crystal  symmetry  case  functional  remark  result  experiment
boron carbide (B4C)  Cm  -  HSE06+D3  -  electronic permittivity 6.50  -
α-nickel monosulfide  -  -  rVV10  in its own antiferromagnetic order  net magnetic moment 0.0 μB per atom  -
titanium(III) oxychloride (TiOCl)  Pmmn  -  BEEF-vdW  -  spin moment of Ti 0.67 μB  -
GdB6  Pm-3m  -  r2SCAN  -  lattice constant a 4.101 Å  a = 4.115 Å (CaB6 type)
orthorhombic NGO  -  -  LAK  -  longitudinal speed of sound 6.35 km/s; transverse speed of sound 3.45 km/s; Debye temperature 499 K  Debye temperature 514.2 K (77 K, from elastic constants, ultrasonic elastic constants)
sodium indate (NaInO2)  R-3m  at the r2SCAN geometry  B3LYP  -  calculated band gap 3.9 eV  band gap 3.85 eV (powder, diffuse reflectance)
Ba3Dy2P4S16  Pbcn  -  revPBE+D3  -  volume 24 Å³ per atom  volume 24.72 Å³/atom (293 K, diffraction)
LaPO4  P21/c  -  RPBE  -  lattice constant a 6.585 Å; lattice constant b 7.250 Å; lattice constant c 8.424 Å; cell angle β 125.29 degrees  a = 6.839, b = 7.075, c = 6.508 Å (monazite, P21/n setting, powder XRD, on the paper's own axes)
bismuth iron molybdate (Bi3FeMo2O12)  C2/c  -  B3LYP  -  calculated band gap 3.8 eV  -
ZnNa2Ge2Se6  I4/mcm  -  PBEsol  -  lattice constant a 7.739 Å; lattice constant c 18.646 Å  a = 7.757, c = 18.734 Å (293 K, diffraction)
stibnite-type bismuth(III) sulfide  -  structure from r2SCAN with the rVV10 vdW correction  r2SCAN+rVV10 with independent particles and HSE06's gap  -  electronic permittivity 11.7  electronic permittivity 10.9 (orthorhombic)
rocksalt potassium chloride  -  -  r2SCAN  -  bulk modulus 19 GPa  bulk modulus 17.4 GPa (NaCl structure, 298 K, adiabatic)